gamma-CsPbI3 (Pnma) was studied in vdW-DF3-opt2 (remark: it relaxed far from the starting structure), where its a-axis lattice constant equals 9.144 Å, its length of lattice vector b equals 12.468 Å and its cell length c equals 8.096 Å. As measured, it has a = 10.434, b = 4.79, c = 17.761 Å (293 K, diffraction, on the paper's own axes).
zincblende indium phosphide (F-43m, cubic) was studied in revTPSS, where its elastic stiffness coefficient c33 equals 89.4 GPa, its elastic stiffness coefficient c44 equals 40.7 GPa and its elastic stiffness coefficient c66 equals 40.7 GPa. When it is measured, the C44 is 46 GPa (single crystal, 298 K).
silicon-I was studied in DFT-PBE, where its a-axis lattice constant equals 5.471 Å. When it is measured, a = 5.43 Å (298 K).
CePt (Cmcm) was studied in r²SCAN+D4, where its volume equals 23.8 A^3/atom. In the lab, CePt (Cmcm) shows a volume of 23.78 Å³/atom (diffraction).
claudetite I (arsenic trioxide) was studied in r²SCAN0, where its theoretical VBM–CBM gap equals 6.20 eV. In experiments on it, the band gap is 4.0 eV (monoclinic).
Within BLYP, NdScO3 (neodymium scandate) (Pnma, orthorhombic) is found to have an elastic stiffness coefficient c33 of 265 GPa, an elastic stiffness coefficient c44 of 80.3 GPa and an elastic stiffness coefficient c66 of 95.1 GPa.
Within HSE06+D3, B2 RuAl (Pm-3m) is found to have an elastic stiffness coefficient c33 of 397 GPa, an elastic stiffness coefficient c44 of 147 GPa and an elastic stiffness coefficient c66 of 147 GPa.
Within DFT-PBEsol, B1 sodium chloride is found to have a longitudinal sound speed cl of 4.58 km s⁻¹, a transverse sound speed cT of 2.63 km s⁻¹ and a Debye temperature of 308 K. As measured, it has a longitudinal speed of sound of 4550 m/s (halite), a transverse speed of sound of 2.591 km/s (NaCl structure, polycrystal, derived from elastic constants and density, VRH average) and a Debye temperature of 281 K (298 K, calorimetric, room temperature fit).
Within RPBE, Ag2WO4 (silver tungstate) (Pnn2, orthorhombic) (remark: the highest polar mode's) is found to have a transverse optical phonon frequency at the Γ point of 844 cm-1.
Within HSEsol, CaTaO2N (calcium tantalum oxynitride) (Pmc2_1, orthorhombic) is found to have a theoretical smallest valence-to-conduction band separation at the same k-point of 2.66 eV. Experiment gives CaTaO2N (Pnma) an optical gap of 2.48 eV (powder, 298 K, approximate absorption onset, UV-Vis reflectance).
α-samarium (R-3m, rhombohedral) was studied in optB88-vdW (remark: 4f moments left out), where its net magnetic moment μ equals 0.00 Bohr magnetons per atom.
Na2Ti3O7 (sodium trititanate) (P2_1/m, monoclinic) (geometry optimized with r2SCAN) was studied in PBE0, where its theoretical smallest valence-to-conduction band separation at the same k-point equals 5.61 eV. Measurements on it find an optical gap of 3.7 eV (pristine, undoped, UV-vis diffuse reflectance).
Within BEEF-vdW, MnNi (P4/mmm, tetragonal) (remark: in its own antiferromagnetic order) is found to have a net magnetic moment μ of 0.00 Bohr magnetons per atom.
Within r²SCAN+D3, MgO (Fm-3m) is found to have an a-axis lattice constant of 4.184 Å. When it is measured, a = 4.216 Å (rocksalt, bulk crystal).
Within MS2, CsSbS2 (P2_1/c, monoclinic) is found to have an a-axis lattice constant of 7.652 Å, a length of lattice vector b of 9.968 Å, a cell length c of 7.155 Å and a β angle of 102.67 deg. Experimentally, CsSbS2 (P21/c) has a = 7.715, c = 7.059 Å (structure determination, on the paper's own axes).
cubic magnesium silicide (geometry optimized with r2SCAN) was studied in B3LYP, where its theoretical VBM–CBM gap equals 1.27 eV. Experiment gives Mg2Si (Fm-3m) a band gap of 0.78 eV (antifluorite, indirect, extrapolated to 0 K, electrical measurements).